rhombohedral SnZrO3 (R3m, no. 160) (-0.5% biaxial strain in the (0001) plane) was studied in PBEsol (remark: without LO-TO splitting), where its maximum zone-center phonon frequency (no LO-TO splitting) equals 594 cm-1.
Within PET-OMat-S (machine-learned potential), cubic boron phosphide (-1.5% uniaxial strain along [111]) is found to have a mean atomic volume of 11.6 A^3/atom. In the lab, unstrained BP (F-43m) shows a volume of 11.68 Å³/atom (diffraction).
trigonal Zn6As3BrCl2 (P31m, no. 157) (on the lattice of Zn6P3BrCl2) was studied in PBE+D4, where its average DOS within approximately ±0.4 eV of the Fermi level equals 0.103 states/eV per atom.
Within GFN1-xTB (tight binding), a 2D slab of ZrSSe (+1% biaxial strain in its plane) (remark: without LO-TO splitting) is found to have a maximum zone-center phonon frequency (no LO-TO splitting) of 264 cm-1.
Within PBE, Heusler LuCu2In (Fm-3m) (at 5 GPa) is found to have a lattice constant a of 6.465 Å, a D_calc of 10.25 g/cc, an average nearest-neighbor distance of 2.799 Å, a shortest In nearest-neighbour distance of 2.799 Å, a longest In bond length in the first coordination shell of 2.799 Å and a (V − V_0)/V_0 of -4.827 %. Experimentally, LuCu2In (MnCu2Al type, Fm-3m) at ambient pressure has a = 6.509 Å.
CdPbBi2 (P-4m2) was studied in LDA, where its theoretical E_g equals 0.00 eV.
hexagonal ordered Sn0.5Ge0.5 (P63/mmc, no. 194) was studied in LDA (remark: doubtful: it includes the strain energy of another functional's geometry), where its formation energy from the elements equals 0.16 eV/atom.
Within r2SCAN, MgZnO2 (P-4m2) is found to have a theoretical E_g of 2.51 eV. Measurements on Mg0.5Zn0.5O (alloy) find a band gap of 4.5 eV (film, metastable solid solution).
Within LDA (VWN), orthorhombic TiMoSe4 (Pmma, no. 51) (at 3 GPa) is found to have an average DOS within approximately ±0.4 eV of the Fermi level of 0.617 states/eV per atom.
Within MACE-MPA-0 (machine-learned potential), trigonal CdHgPCl (P3m1, no. 156) (remark: without LO-TO splitting) is found to have a maximum zone-center phonon frequency (no LO-TO splitting) of 293 cm-1.
triclinic Li3YV4O12 (P1, no. 1) was studied in PBE+U, where its mean atomic volume equals 10.0 A^3/atom.
Within LDA (VWN), orthorhombic boron nitride (Fmm2, no. 42) (remark: doubtful: it includes the strain energy of another functional's geometry) is found to have a ΔE relative to P63/mmc of 0.12 meV atom⁻¹.
Within HSEsol, a sheet of Mo2SSe3 (+2% uniaxial strain in its plane, at right angles to a shortest lattice vector, other dimensions held) is found to have a theoretical minimum direct band gap of 2.019 eV.
Within PBEsol, cubic LuHgSn (F-43m, no. 216) is found to have a D_calc of 10.53 g/cc, an average nearest-neighbor distance of 2.936 Å, a lattice constant a of 6.780 Å and a mean bond length between the Hg site and its 8 nearest neighbours of 2.936 Å.
Within PBE, monoclinic Ru2PbSi (P21, no. 4) (remark: doubtful: it includes the strain energy of another functional's geometry) is found to have a formation energy from the elements of 0.18 eV/atom.
trigonal Co3Ni2Pd (P-3m1, no. 164) was studied in SevenNet-l3i5 (machine-learned potential), where its shear modulus (VRH average) equals 78.52 GPa, its Hill-averaged Young's modulus equals 213.6 GPa, its C11 equals 385.8 GPa, its C12 equals 191.8 GPa, its C13 equals 175.4 GPa and its C33 equals 433.8 GPa.
Within PET-OMat-S (machine-learned potential), hexagonal Co2PBi (P-6m2, no. 187) is found to have a formation energy from the elements of -0.07 eV/atom.
orthorhombic ScNbMo2Fe2 (Imm2, no. 44) (-0.5% uniaxial strain along [010]) was studied in PBE, where its mean atomic volume equals 15.4 A^3/atom.
monoclinic LiAgCuSe2 (C2/m, no. 12) was studied in LDA, where its average DOS within approximately ±0.2 eV of the Fermi level equals 0.318 states/eV per atom.
Within MACE-MPA-0 (machine-learned potential), trigonal Cd2Zn6S5Se3 (P3m1, no. 156) is found to have a bulk modulus B of 57 GPa.
Within rev-vdW-DF2, trigonal TaSnSe4 (P-3m1, no. 164) (remark: doubtful: it includes the strain energy of another functional's geometry) is found to have a formation energy from the elements of -0.51 eV/atom.
Within WC, CuPt-ordered In0.5Ga0.5P (R3m, no. 160) (at 4.5 GPa) is found to have a softest optical mode frequency at q = 0 (negative if unstable) of 55.42 cm-1.
2H-gold was studied in vdW-DF-cx, where its mean atomic volume equals 17.6 A^3/atom. When Au (P63/mmc) is measured, the volume is 17.77 Å³/atom (diffraction).
Within Stillinger-Weber (force field), trigonal Cd3S2Se (P31m, no. 157) is found to have a mean atomic volume of 25.8 A^3/atom.